DFT results

We ran HSE06 on tetragonal MgCoNi<sub>2</sub>N (P4/mmm) and found that its largest spin moment on one atom is 1.716 μB.
When a (110) slab of tetragonal Sr<sub>2</sub>PdAg (P4/mmm) (5.3 Å film) is calculated with PBEsol, the work function is 2.31 eV.
We ran r²SCAN on rhombohedral MnFe<sub>3</sub>Ni<sub>3</sub> (R3m) and found that its density of states within about 0.4 eV of the Fermi level is 0.869 states/eV per atom, its spin polarisation near the Fermi level is -62.21 % and its largest spin moment on one atom is 3.369 μB.
We ran WC on orthorhombic LiSrP (Pnma) and found that its volume is 21.2 Å³/atom.
When the (11-20) surface of CrWCN (P3m1) (4.2 Å film) is calculated with optB86b-vdW, the density of states within about 0.2 eV of the Fermi level is 0.700 states/eV per atom, the spin polarisation near the Fermi level is 11.67 % and the largest spin moment on one atom is 0.437 μB.
When trigonal RuRh<sub>2</sub>Ga<sub>3</sub> (P-3m1) is calculated with SevenNet-l3i5 (machine-learned potential), the shear modulus (Hill average) is 31.64 GPa, the Young's modulus (Hill average) is 89.88 GPa, the elastic constant C11 is 235.8 GPa, the elastic constant C12 is 168.2 GPa, the elastic constant C13 is 159.1 GPa and the elastic constant C33 is 244.6 GPa.
We ran PET-OMat-S (machine-learned potential) on rhombohedral MgMnIn<sub>4</sub>Se<sub>8</sub> (R3m) and found that its formation energy is -0.60 eV/atom.
When TlO3Cl (R3m) is calculated with r²SCAN (remark: doubtful), the hole mass (harmonic mean over directions) is 3.244 m_e.
We ran rev-vdW-DF2 on the (10-10) surface of Y3PtIn3Sn2 (P-62m) (6.5 Å film) and found that its density of states within about 0.2 eV of the Fermi level is 0.507 states/eV per atom.
When a (110) slab of tetragonal Zr<sub>4</sub>CN<sub>3</sub> (P4/mmm) (9.2 Å film) is calculated with r²SCAN, the mean distance to the nearest neighbour is 2.203 Å, the distance between the film's outermost nuclei is 7.112 Å and the shortest distance between two atoms is 2.080 Å.
When trigonal Sn<sub>7</sub>Ge<sub>6</sub>Si<sub>3</sub> (P3m1) is calculated with r²SCAN+SOC, the density of states within about 0.4 eV of the Fermi level is 0.127 states/eV per atom.
When a Sc-for-Cu substitution in hexagonal CuCNS (P6<sub>3</sub>mc) (1 in 8) is calculated with HSE06, the calculated widest gap near the Fermi level is 2.088 eV, the calculated gap between filled and empty levels is 0.519 eV, the net spin moment of the cell is 2 μB and the largest spin moment on one atom is 0.882 μB. Experiment gives undoped CuCNS (P63mc) a band gap of 3.6 eV.